## MoSTe (space group R3m), -1.6% biaxial strain in the (0001) plane
HSE06@PBE results
theoretical electronic band gap: 0.94 eV

## willemite-II silicon nitride (space group I-43d, #220), (001)-plane biaxial strain: -1%
PET-OMAD-S (machine-learned potential) results
atomic volume: 9.5 A^3/atom
experiment: unstrained Si3N4 (P63/m): volume = 10.39 Å³/atom (200 K, diffraction)

## CdMg3S4 (space group P3m1)
DFT-PBE results
atomic volume: 23.8 A^3/atom

## CoNi2WO6 (space group R3, #146), under 4 GPa pressure
PBEsol+U results
largest on-site spin moment: 2.638 μ_B

## InGaTe3 (space group Cc)
DFT-PBE results
ρ_calc: 5.334 g cm⁻³
mean nearest-neighbour (NN) spacing: 2.692 angstrom
cell length a: 13.29 angstrom
lattice parameter b: 7.633 angstrom
unit-cell edge length c: 8.274 angstrom
cell angle beta (conventional cell): 122.6 degrees

## Mg3Cd4SeTe6 (space group Cm)
PBEsol+D3 results
hole eff. mass (directional harmonic avg.): 0.296 m_e

## InScSi2O7 (space group C2)
DFT-r2SCAN results
theoretical electronic band gap: 4.32 eV

## Hg6Si2O7 (space group C2/m, #12), (010)-plane biaxial strain: -2%
HSE06@PBE results
theoretical Eg^dir: 2.704 eV

## Ba2TiSnO6 (space group Fm-3m, #225), under 4 GPa pressure
rigid-ion Morse (force field) results
remark: without LO-TO splitting
highest phonon wavenumber at q = 0 (without LO–TO splitting): 829 1/cm

## L12 Fe3Pt (space group Pm-3m, #221)
DFT-PBE results
ΔEf: -0.09 eV/atom

## half-Heusler TiNiSi
PET-OMat-S (machine-learned potential) results
atomic volume: 14.5 A^3/atom
experiment: TiNiSi (Pnma): volume = 13.19 Å³/atom (diffraction)

## SnGeSeTe (space group Pm)
rev-vdW-DF2 results
ΔEf: -0.25 eV/atom